Calculated properties

- ordered Mg0.5Zn0.5Te (space group #115), -4.5% biaxial strain in the (001) plane, other dimensions held: DFT-HSE06 calculated band gap 2.8 eV
- CuBa2O2Cl (space group #166), +1.5% uniaxial strain along [0001]: DFT-PBEsol volume 24 Å³ per atom [experiment: unstrained CuBa2O2Cl (R-3m): volume = 24.99 Å³/atom (diffraction)]
- hexagonal titanium diboride, +1% biaxial strain in the (0001) plane: DFT-PBEsol (remark: without LO-TO splitting) top optical phonon 858 cm⁻¹
- ordered Si0.5Ge0.25Sn0.25 (space group #115), -1% biaxial strain in the (001) plane: DFT-PBEsol elastic Debye temperature 374.4 K
- WNb2CN2 (space group #187): MACE-MPA-0 (machine-learned potential) bulk modulus 301 GPa
- sodium oxide (space group #225), -3% uniaxial strain along [001]: PET-OMAD-S (machine-learned potential) energy relative to the unstrained cell 3.935 meV/atom, uniaxial stress, positive in tension -2.993 GPa
- γ-CuTi, at 4.5 GPa: DFT-PBE calculated band gap 0.0 eV
- MoGe (space group #187): DFT-PBE volume 16 Å³ per atom
- WSiC2 (space group #115), on the lattice of TiSiC2: DFT-PBEsol mean distance to the nearest neighbour 1.932 Å, mean distance from the W site to its 4 nearest neighbours 2.020 Å
- rock-salt potassium hydride: MS2 calculated smallest direct gap 3.974 eV
- Sn4Ni4TiZr3 (space group #215): PET-OMAD-S (machine-learned potential) shear modulus (Hill average) 69.55 GPa, Young's modulus (Hill average) 176.3 GPa, highest zone-centre vibration of the computed cell 244.9 cm⁻¹, energy of mixing from TiNiSn and ZrNiSn in the F-43m structure 10.87 meV/atom, Poisson's ratio (Hill average) 0.268, longitudinal speed of sound in a polycrystal 5.292 km/s
- B2NP (space group #38): r2SCAN+rVV10 volume 11 Å³ per atom